DFT results

compound  symmetry  system  method  remark  theoretical band gap [eV]  measured
Cs3C8  R-3m  -  r²SCAN+rVV10  -  0.0  -
KSr$_{4}$GaAs$_{2}$Te$_{3}$  P4$_{2}$/m  -  HSE06  -  2.0  -
inverse perovskite Ba$_{3}$GeO  Pnma  -  HSE06  -  0.6  band gap = 0.58 eV (orthorhombic inverse perovskite, ceramic, 300 K, diffuse reflectance)
K$_{3}$Ag$_{3}$Bi$_{2}$  R$\bar{3}$m  -  DD-r²SCANH with spin-orbit coupling  -  1.4  -
HgZnAsI  Pmma  -  HSE06+D3  -  2.3  -
β-CaCr$_{2}$O$_{4}$  -  -  r²SCAN  -  2.8  -
monoclinic Mo8ReS15  Cm  -  r²SCAN+rVV10  -  0.5  -
PdInSb  Aem2  -  r²SCAN  -  0.0  -
Be5Al6Ge5As16  P-4  -  DD-RSH-CAM with spin-orbit coupling  -  0.9  -
C16 Zr$_{2}$Fe  -  non-spin-polarized  r²SCAN  -  0.0  Zr2Fe (C16, I4/mcm): band gap = 0 eV (a metal, no gap)
Cs$_{6}$ZnAs$_{2}$Se  R$\bar{3}$m  -  HSE06  -  1.5  -
Li$_{5}$Ge$_{2}$BO$_{8}$  P1  -  B3LYP  -  6.3  -
trigonal Ho2YbN2  P-3m1  -  HSE06  4f levels left out  0.2  -
K3SeF  Pnma  -  HSE06  -  3.2  -
Zn$_{24}$Be$_{3}$S$_{26}$  Cm  -  HSE06  -  2.6  -
Mg$_{12}$CdZn$_{2}$TcTe$_{16}$  I$\bar{4}$2m  -  HSE06  -  2.4  -
LiMgInTeO6  Pna21  -  r²SCAN+rVV10  -  2.6  -
ZrBi$_{2}$  I4/mcm  -  r²SCAN  -  0.0  -
Ag15CuNbP15N32  P1  -  r²SCANh  -  2.7  -
kesterite-type Cu$_{2}$ZnSiSe$_{4}$  -  -  HSE06  -  1.9  Cu2ZnSiSe4 (orthorhombic, wurtzite-derived, Pmn21): band gap = 2.2 eV
K$_{2}$(NO$_{2}$)(NO$_{3}$)  P1  -  HSE06  -  4.5  -
ThTeSe  P$\bar{6}$2m  -  HSE06  -  0.3  -
RhBO3  R-3c  -  HSE06  -  3.2  -
Heusler Ru$_{2}$TiSi  -  -  HSE06  -  0.7  band gap = 0.24 eV (polycrystal)